First-principles data

| Compound | Symmetry | System | experiment | Functional | Remark | Static ε_r |
|---|---|---|---|---|---|---|
| AlS6ScY2 | R3 | - | - | r2SCAN+D3(BJ) | - | 18 |
| B2Cu2SSe3 | C2 | - | - | GGA-PBEsol | doubtful | 11 |
| Br4CaK2 | C2/m | - | - | r²SCAN | - | 6 |
| Al2MgSe4 | I-42m | +1.5% equibiaxial strain in (001) | - | LDA | - | 8 |
| Br4HgLi2 | I-42m | - | - | r2SCAN+D4 | - | 7 |
| AgGaMg2S4 | I-42m | - | - | GGA-PBEsol | - | 8 |
| ClN3Si | P21/m | - | - | r²SCAN | - | 6 |
| InAl4SbAs4 | Imm2 | - | - | r²SCAN | - | 11 |
| GaLaOSe2 | Pbcm | - | - | GGA-PBEsol | - | 22 |
| CaCsH4Rb | I4mm | - | - | GGA-PBEsol | - | 9 |
| InPtTa | F-43m | - | - | GGA-PBEsol | doubtful | 28 |
| N2OTi2 | Cmc21 | - | - | GGA-PBEsol | - | 12 |
| MgZn2SeTe2 | Imm2 | - | - | GGA-PBEsol | - | 10 |
| AgGaO4Sn | I-4 | at the lattice parameters of AgScSnO4 | - | GGA-PBEsol | doubtful | 11 |
| Cl6Cs2LiTl | Fm-3m | +1.5% equibiaxial strain in (001) | - | r2SCAN+D3(BJ)-ATM | - | 19 |
| RaMgPH | P3m1 | +1% biaxial strain in the (0001) plane | - | GGA-PBEsol | - | 15 |
| HOSeY | P21/m | - | - | r²SCAN | - | 13 |
| tetragonal scheelite bismuth vanadate | I41/a | - | BiVO4 (C2/c): static permittivity 68 (polycrystal, microwave measurement at 5 GHz) | r2SCAN+D3(BJ) | - | 61 |
| Cl3H4NPb | R3 | under 12 GPa pressure | - | r²SCAN | - | 9 |
| Cs2MgSTe2Zn | Cm | - | - | r²SCAN | - | 9 |
| BrCa2I5K2 | Amm2 | - | - | GGA-PBEsol | - | 7 |
| BrCsF2 | R-3m | +0.75% equibiaxial strain in (0001) | - | GGA-PBEsol | - | 8 |
| H4KMgRb | I4mm | - | - | PBEsol+D4 | - | 8 |
| sodium zinc arsenate | I-4 | uniaxial strain ∥ [100]: -1% | - | r²SCAN | - | 6 |